Calculated properties

| Compound | Symmetry | Case | measured | Theory | Remark | Result |
|---|---|---|---|---|---|---|
| L12 Fe<sub>3</sub>Ge | - | - | ordered moment 2.2 μB (for Fe, by magnetisation measurements) | WC | - | average DOS within approximately ±0.2 eV of the Fermi level 0.747 states/eV per atom; mean magnitude of the group velocity on the Fermi surface 2.402 10⁵ m/s; spin polarisation of the electronic states near the Fermi level -60.89 %; max. atomic spin moment m<sub>s</sub> 2.094 Bohr magnetons |
| In<sub>2</sub>GaAlS<sub>6</sub> | R3, rhombohedral | - | - | SevenNet-0 (machine-learned potential) | - | average volume per atom 20.5 Å^3/atom |
| TiNb<sub>4</sub>CN<sub>4</sub> | C2/m, monoclinic | - | - | r2SCAN+rVV10 | - | average DOS within approximately ±0.2 eV of the Fermi level 0.395 states/eV per atom |
| K2PtSeS | Pmmm | -0.8% biaxial strain in the (001) plane | - | DFT-LDA | - | longest Pt–X distance (X = first-shell neighbor) 2.436 angstrom; relative change in the (001) interplanar spacing 0.509 % |
| Ca<sub>2</sub>AsF | P-3m1, trigonal | - | - | r2SCAN meta-GGA | - | calculated density 3.031 g/cc; average nearest-neighbor distance 2.856 angstrom; lattice parameter a 4.043 angstrom; c-axis lattice parameter 6.736 angstrom; mean bond length between the As site and its 6 nearest neighbours 2.832 angstrom |
| Pb<sub>4</sub>Sn<sub>3</sub>Se<sub>7</sub> | R-3m, rhombohedral | - | - | MACE-MPA-0 (machine-learned potential) | - | E<sub>form</sub> -0.51 eV/atom |
| ordered GaP<sub>0.875</sub>Sb<sub>0.125</sub> | Cm, monoclinic | +4.5% uniaxial strain parallel to [010] | - | DFT (PBE) | - | energy difference ΔE with respect to the unstrained lattice 15.18 meV/atom; uniaxial stress σ (positive in tension) 4.863 GPa |
| ordered Sn<sub>2.25</sub>Si<sub>0.75</sub>O<sub>4</sub> | C222, orthorhombic | - | - | MACE-MPA-0 (machine-learned potential) | without LO-TO splitting | highest Γ-point phonon frequency 648 cm^-1 |
| B2 MnAu | Pm-3m | - | MnAu (body-centred tetragonal, c/a < 1, P4/mmm): ordered moment 4.2 μB (for Mn) | DFT (PBE) | - | average DOS within approximately ±0.4 eV of the Fermi level 0.593 states/eV per atom; max. atomic spin moment m<sub>s</sub> 3.880 Bohr magnetons |
| Cs<sub>2</sub>HgO<sub>2</sub> | I4/mmm, tetragonal | - | a = 4.35, c = 14.51 Å (diffraction) | DFT (PBE) | - | lattice parameter a 4.542 angstrom; c-axis lattice parameter 14.62 angstrom; calculated density 5.489 g/cc; average nearest-neighbor distance 2.367 angstrom; minimum first-shell coordination distance d<sub>min</sub> of O 2.002 angstrom; longest O–X distance (X = first-shell neighbor) 2.002 angstrom |
| Fe3CoPtNi | P4mm | - | - | MACE-MPA-0 (machine-learned potential) | - | average volume per atom 12.5 Å^3/atom |
| Li<sub>2</sub>TaVO<sub>6</sub> | R3, rhombohedral | - | - | revPBE | - | E<sub>form</sub> -2.29 eV/atom |
| LuAl<sub>3</sub>C<sub>3</sub> | P6<sub>3</sub>/mmc, hexagonal | - | - | PET-MAD-S 1.6 (machine-learned potential) | - | bulk elastic modulus 150 GPa |
| HfWSe<sub>4</sub> | - | 2D form | - | DFT (PBEsol) | doubtful | WF 4.87 eV |
| Ni | - | - | volume 10.94 Å³/atom (diffraction) | DFT (PBE) | - | average volume per atom 10.9 Å^3/atom |
| SnBiSbTe4 | - | sheet, +2% biaxial strain in its plane | - | DFT (PBEsol) | - | IP 5.12 eV |
| FeVO<sub>4</sub> | Cmmm, orthorhombic | - | FeVO4 (P-1): formation enthalpy -277.72 kcal/mol, or -2.0072 eV/atom (298 K) | DFT (PBE) | doubtful: it includes the strain energy of another functional's geometry | E<sub>form</sub> -1.83 eV/atom |
| LuNbO<sub>2</sub>Se<sub>2</sub> | P-4m2, tetragonal | pressurized to 8 GPa | - | DFT (PBE) | - | average DOS within approximately ±0.2 eV of the Fermi level 0.256 states/eV per atom |
| Na2TaNbO6 | R3 | - | - | DFT (PBEsol) | doubtful: the k-points may have missed a band edge, or a crossing of bands | directionally averaged hole effective mass (harmonic mean) 2.401 mₑ |
| B1 LuN | - | - | LuN (Fm-3m): highest zone-centre phonon 273 cm⁻¹ (film, far-infrared FTIR) | r2SCAN meta-GGA | without LO-TO splitting | highest Γ-point phonon frequency 253 cm^-1 |
| CoAsP | P21 | - | - | PET-OMat-S (machine-learned potential) | - | average volume per atom 14.4 Å^3/atom |
| V2S3Se | P-6m2 | P-6m2 order with 20% unlike pairs | - | PBE+D3(BJ) | - | average volume per atom 17.1 Å^3/atom |
| Rb<sub>2</sub>Zr<sub>2</sub>O<sub>5</sub> | P4/mmm, tetragonal | - | - | optB88-vdW | - | E<sub>form</sub> -3.05 eV/atom |
| Ba<sub>2</sub>BiTaO<sub>6</sub> | C2/m, monoclinic | - | Ba2BiTaO6 (R-3): band gap 3.2 eV (film, 40 nm, optical absorption) | HSE06+D3(BJ)-ATM | - | calculated band-gap energy 3.48 eV |
| Zr<sub>5</sub>Al<sub>2</sub>C<sub>3</sub> | R-3m, rhombohedral | - | - | DFT (PBE) | - | average volume per atom 16.6 Å^3/atom |
| ZnSiO<sub>3</sub> | Imm2, orthorhombic | initial space group Imm2 | - | DFT (PBEsol) | - | static dielectric constant 13.0 |
| Al<sub>3</sub>PAs<sub>2</sub> | I-4m2, tetragonal | - | - | DFT (PBE) | - | average volume per atom 22.7 Å^3/atom |
| Ru5Co3Al8 | Pmmm | - | - | DFT (PBEsol) | - | average volume per atom 12.5 Å^3/atom |
| Si | Ia-3, cubic | - | - | r2SCAN meta-GGA | doubtful: it includes the strain energy of another functional's geometry | energy difference ΔE with respect to the C2/m phase 101.2 meV/atom |
| Ti<sub>3</sub>CN<sub>2</sub> | C2/m, monoclinic | - | - | GFN1-xTB (tight binding) | - | average volume per atom 9.4 Å^3/atom |
| BSbGaAl2As5 | R3m | - | - | r2SCAN meta-GGA | - | E<sub>form</sub> -0.10 eV/atom |
| CaSnPbCl<sub>6</sub> | P312, trigonal | - | - | DFT (PBEsol) | - | average electron effective mass 0.61 mₑ |